Calculated properties

[PBEsol] LuGe2 [Cmmm]: density of states N(E) averaged over approximately EF ± 0.2 eV = 0.335 states/eV per atom
[rev-vdW-DF2] SnGeS2, sheet, +0.75% uniaxial strain in its plane, at right angles to a shortest lattice vector: transverse in-plane strain ε_trans = -0.323 %
[PBE] NiPdFeMn [Pmmm]: cell volume per atom = 13.1 Å³/atom
[PBEsol] Ga2In4As3Sb3 [Amm2], [100], [010] shear strain component = +4.5%: computed Eg = 0.00 eV
[HSEsol] Cu2O [Pn-3m], -1.2% biaxial strain in the (111) plane: computed Eg = 2.00 eV [experiment: unstrained Cu2O (cuprite, Pn-3m): band gap 2.17 eV]
[PBE+D3(BJ)] hcp gold [P6_3/mmc]: density of states N(E) averaged over approximately EF ± 0.2 eV = 0.309 states/eV per atom, average Fermi velocity = 12.28 10⁵ m/s
[SevenNet-0 (machine-learned potential)] NbTa2N3 [P3], uniaxially strained by -2.4% along [11-20], zero transverse strain: total energy per atom referenced to zero strain = 7.393 meV per atom, uniaxial stress (tension positive) = -8.608 GPa
[LDA] HfMo2N3 [P-6m2]: density of states N(E) averaged over approximately EF ± 0.4 eV = 0.411 states/eV per atom
[HSEsol] rutile GeO2 [P42/mnm], +3% shear strain between [110] and [001]: computed lowest direct band-gap energy E_dir = 3.036 eV [experiment: unstrained GeO2 (rutile, P42/mnm): band gap 4.6 eV]
[PBE] MoSSe [P-6m2]: computed Eg = 0.66 eV [experiment: MoSSe (Janus 1H monolayer, P3m1): optical gap 1.75 eV (monolayer, 77 K, photoluminescence)]
[PBE] Mn3CuY2Ge4 [Pmm2]: cell volume per atom = 17.1 Å³/atom
[PET-OMat-S (machine-learned potential)] NiCoGeSi [Pmm2] (remark: doubtful: it relaxed to a cell whose proportions differ from the given one's by over 8%): formation energy from the elements = -0.28 eV atom⁻¹